| formula | symmetry | case | theory | remark | result | observed |
|---|---|---|---|---|---|---|
| tetragonal Ga₅NAs₄ | I4̄m2 | - | PET-MAD-S 1.6 (machine-learned potential) | - | Hill-averaged shear modulus G_H 49.53 GPa; E_Hill 122.8 GPa; single-crystal elastic constant C11 151.4 GPa; single-crystal elastic constant C12 32.35 GPa; single-crystal elastic constant C13 54.23 GPa; single-crystal elastic constant C33 122.8 GPa | - |
| SrC₂-II | - | - | DFT (r2SCAN) | - | total (electronic + ionic) dielectric constant 8.5 | - |
| hexagonal GaPdV | P6̄2m | - | DFT (r2SCAN) | - | electronic DOS in a window of about ±0.2 eV centered on the Fermi energy 0.852 states/eV per atom; DOS spin polarization near E_F 60.16 %; maximum spin magnetic moment on a single atom 1.858 Bohr magnetons | - |
| rhombohedral AlTiO₃ | R3̄ | -0.5% biaxial strain in the (0001) plane | r²SCAN+D3(BJ)-ATM | - | volume 9.4 Å^3/atom | - |
| orthorhombic WNb₂CN₂ | Amm2 | - | DFT (PBEsol) | - | lowest zone-center optical phonon frequency (negative if imaginary) 158.2 cm⁻¹ | - |
| Er3InO | Pm-3m | on the lattice of Sc3InO | WC | - | magnetic moment per atom 1.48 μ_B/atom | - |
| InGaN2 | P2/m | - | DFT (r2SCAN) | - | average of the 6 shortest interatomic distances from the In site 2.280 Å | - |
| hexagonal CsI | P6₃/mmc | - | hybrid DFT (HSE06) | - | volume 59.7 Å^3/atom | CsI (Pm-3m): volume = 47.62 Å³/atom (diffraction) |
| tetragonal NbZrGe₂Sb₂ | P4mm | -2% biaxial strain in the (001) plane | hybrid DFT (HSE06) | without LO-TO splitting | highest phonon wavenumber at q = 0 (without LO–TO splitting) 255 cm⁻¹ | - |
| trigonal Al₈CuAgW₂ | P312 | - | DFT (PBEsol) | - | bulk resistivity at room temperature 123.5 μΩ·cm | - |
| Sb4S5 | P21 | - | r²SCAN+D3(BJ) | - | volume 29.3 Å^3/atom | - |
| InAl5Sb6 | P3m1 | - | DFT (PBEsol) | - | formation energy -0.10 eV/atom | - |
| Ga2Al3P2N3 | R3m | - | DFT (r2SCAN) | - | volume 14.3 Å^3/atom | - |
| cubic Fe₃Mn | Pm3̄m | - | DFT (PBEsol) | - | DOS spin polarization near E_F -27.55 % | - |
| orthorhombic Ru₅Cr | Cmmm | - | DFT (PBEsol) | doubtful | mass density 11.79 g cm⁻³; unit-cell edge length b 11.23 Å | - |
| rhombohedral WV₆O₁₂ | R3̄ | on the lattice of In6WO12 | hybrid DFT (HSE06) | - | maximum spin magnetic moment on a single atom 1.727 Bohr magnetons | - |
| monoclinic GaTeCl | P2₁/m | - | r²SCAN+D3(BJ) | - | computed lowest direct bandgap 1.712 eV | - |
| trigonal Zn₃Hg₂Cd₃S₈ | P3m1 | -1% biaxial strain in the (0001) plane | WC | - | computed lowest direct bandgap 0.493 eV | - |
| orthorhombic Pb₂MgS₃ | Immm | - | hybrid DFT (HSE06) | doubtful | reciprocal of the direction-averaged inverse hole effective mass 0.390 m_e | - |
| tetragonal PtRh₂Mo₃ | P4/mmm | - | DFT-LDA | - | electronic DOS in a window of about ±0.2 eV centered on the Fermi energy 0.636 states/eV per atom | - |
| orthorhombic GaAl₄N₅ | Immm | -1.2% biaxial strain in the (001) plane | DFT (r2SCAN) | without LO-TO splitting | highest phonon wavenumber at q = 0 (without LO–TO splitting) 812 cm⁻¹ | - |
| rhombohedral NbLu₂KO₆ | R3 | - | HSE03+SOC | - | lowest zone-center optical phonon frequency (negative if imaginary) 96.91 cm⁻¹ | - |
| MgAg2SnS4 | P-42m | - | PBEsol on HSE06 bands+SOC | - | μ_n (directional avg., T = 300 K) 337.1 cm2/V·s; electron mobility (⊥ c, 300 K) 335.9 cm2/V·s; c-axis electron mobility μ_n (300 K) 339.3 cm2/V·s; isotropically averaged hole mobility (T = 300 K) 24.15 cm2/V·s; μ_h in the basal plane at room temperature 22.25 cm2/V·s; hole mobility μ_h along [001] at room temperature 27.96 cm2/V·s | - |
| monoclinic Te₃SeO₈ | C2 | at 2 GPa | PET-MAD-S 1.6 (machine-learned potential) | - | volume 14.0 Å^3/atom | Te3SeO8 (P-1) at ambient pressure: volume = 14.64 Å³/atom (diffraction) |
| tetragonal AlInZnSe₄ | I4̄ | - | DFT (PBEsol) | - | mean electronic dielectric constant ε_∞ 7.323; orientationally averaged refractive index in the long-wavelength limit 2.706 | - |
| ScLiTe2 | R3m | - | TASK | - | computed lowest direct bandgap 1.991 eV | - |
| hexagonal InNb₄C₂P | P6̄m2 | - | optB88-vdW | - | formation energy -0.68 eV/atom | - |
| ZnWF6 | P312 | - | DFT (r2SCAN) | doubtful: a missing or small moment may come from starting with too little spin, or none | lowest zone-center optical phonon frequency (negative if imaginary) 97.17 cm⁻¹ | - |
| tetragonal AlRuMo₂ | P4mm | - | PET-OMAD-S (machine-learned potential) | - | formation energy -0.13 eV/atom | - |
| hexagonal PdHfSi | P6̄m2 | - | DFT (PBEsol) | - | formation energy -0.89 eV/atom | - |
| ZrPt2S2Te4 | P3m1 | +2.25% biaxial strain in the (0001) plane, other dimensions held | rVV10 | without LO-TO splitting | highest phonon wavenumber at q = 0 (without LO–TO splitting) 263 cm⁻¹ | - |
| tetragonal SnZnCu₂S₄ | I4̄2m | +3% uniaxial strain along [100] | r²SCAN0 | - | computed band gap 1.94 eV | - |